Simulation summary

formula & space group & system & method & remark & computed energy gap [eV] & measured \\
\hline
Ag8Cd4SnSi3Te8Se8 & C2 & - & DD-r2SCANH with spin-orbit coupling & - & 1.1 & - \\
Cr1 In8 O28 Si7 & Cm, no. 8 & - & B3LYP & - & 3.6 & - \\
Cd2 S3 Zn1 & Cc, no. 9 & - & r2SCAN+rVV10 & - & 1.8 & - \\
Cd1 S3 Zn2 & Cc, no. 9 & - & an optimally tuned hybrid with spin-orbit coupling & - & 3.4 & - \\
O12 W1 Y6 & R$\bar{3}$, no. 148 & - & r2SCAN+rVV10 & - & 3.5 & - \\
Al16 As31 Bi1 Ga16 & Fmm2, no. 42 & - & HSEsol & - & 1.7 & - \\
scandium(III) hydroxide (Sc(OH)$_3$) & R$\bar{3}$, no. 148 & - & HSE06 hybrid DFT & - & 7.2 & - \\
barium digermanate (BaGe$_2$O$_5$) & Cmce, no. 64 & - & r2SCAN+rVV10 & - & 2.8 & - \\
stannite CZGS & I$\bar{4}$2m, no. 121 & - & r2SCAN meta-GGA & - & 0.8 & band gap 2.25 eV (stannite, 300 K, direct) \\
Cs2SnTe4 & Pnma & - & G0W0 with spin-orbit coupling & - & 1.4 & - \\
As1 Sb1 Se3 & P2$_1$/c, no. 14 & - & G0W0 with spin-orbit coupling & - & 1.9 & - \\
LiCN$_5$H$_2$ & P2$_1$/c, no. 14 & - & r2SCAN+rVV10 & - & 4.4 & - \\
Ti4SiN2 & Cmcm & - & HSE06 hybrid DFT & - & 0.0 & - \\
Er3OS2F3 & Cc & - & DD-r2SCANH & 4f levels left out & 3.4 & - \\
In2 Rh3 Tb1 & P$\bar{3}$m1, no. 164 & - & r2SCAN meta-GGA & 4f levels left out & 0.0 & - \\
Pb1 Se3 Te1 & Pnma, no. 62 & - & HSE06 with spin-orbit coupling & - & 0.3 & - \\
Ag2 Hg1 Se2 Sn1 Te2 & C2, no. 5 & - & r2SCAN+rVV10 & without spin-orbit coupling & 0.1 & - \\
Cl9 Cs1 Zr2 & P2/c, no. 13 & start: r²SCAN & GW (G₀W₀@r2SCAN) & - & 6.2 & - \\
rock salt mercury oxide & - & - & r2SCAN meta-GGA & - & 0.0 & HgO (Pnma): band gap 1.9 eV (powder) \\
SrCaO2 & Pnma & - & r2SCAN meta-GGA & - & 3.7 & - \\
wurtzite beryllia & P6$_3$mc, no. 186 & - & DD-r2SCANH & - & 11.7 & band gap 10.6 eV (wurtzite) \\
Hg5In2S8 & I-4m2 & - & HSE06 hybrid DFT & - & 1.3 & - \\
Bi1 Sc1 Zr2 & I$\bar{4}$, no. 82 & - & r2SCAN meta-GGA & - & 0.0 & - \\
Ge1 Se3 Si1 & C2/m, no. 12 & - & G0W0 with spin-orbit coupling & - & 1.7 & - \\